Calculated properties

compound  space group  case  method  remark  result  measured
ordered In<sub>0.25</sub>Ga<sub>0.25</sub>Al<sub>0.5</sub>N  I-4  neutral Ga-site vacancy (V<sub>Ga</sub>), 40-atom supercell, elemental reference states  r2SCAN  -  energy of formation 7.27 eV  -
BiInS3  P21/m  (010) surface, 7.7 Å film  optB88-vdW  -  ionisation energy 5.74 eV  -
2H-TaS$_{2}$  -  freestanding sheet, 4 ML  vdW-DF-C09  -  work function 6.14 eV  TaS2 (P63/mmc): work function = 5.6 eV
HfMg  P-6m2  -  PET-OMat-S (machine-learned potential)  -  average volume per atom 22.0 Å3/atom  -
ilmenite CdSnO3  R-3  (0001) surface, 4.9 Å film  PBE  -  ionisation energy 5.90 eV  -
FeB4  Pnnm  (010) surface, 5.3 Å film  PBEsol  doubtful  DOS within ~0.2 eV of E$_{F}$ 0.468 states/eV per atom  -
monoclinic ordered Ge$_{1.5}$Si$_{1.5}$N$_{4}$  C2  aluminum at the silicon position (AlSi) (site 2 of 2), 1 of 6 replaced  r²SCAN+D3(BJ)  -  M$_{tot}$ per cell 1 μ_B; maximum spin magnetic moment on a single atom 0.076 μ_B  -
rhombohedral ordered PbS$_{0.6}$Se$_{0.4}$(11$\bar{2}$0) surface  R$\bar{3}$m  4.2 Å thick  PBE  -  EA 3.15 eV  -
orthorhombic PbSnNF  Pmm2  freestanding sheet, 2 ML  rev-vdW-DF2  -  cleavage energy 0.71 J/m2  -
monoclinic ordered Hf$_{0.5}$Ti$_{0.5}$O$_{2}$(100) surface  C2  7.3 Å thick  MACE-MPA-0+D3(BJ) (machine-learned potential)  -  specific surface energy 1.21 J/m2  -
orthorhombic Rb$_{2}$CaSnCl$_{5}$Br  Amm2  -  LDA  -  formation energy per atom -1.96 eV per atom  -
tetragonal ordered Hf$_{0.5}$Ti$_{0.5}$C  P4/mmm  vanadium at the titanium position, 1 of 8 replaced  rev-vdW-DF2  doubtful: it includes the strain energy of another functional's geometry  substitution energy 1.19 eV  -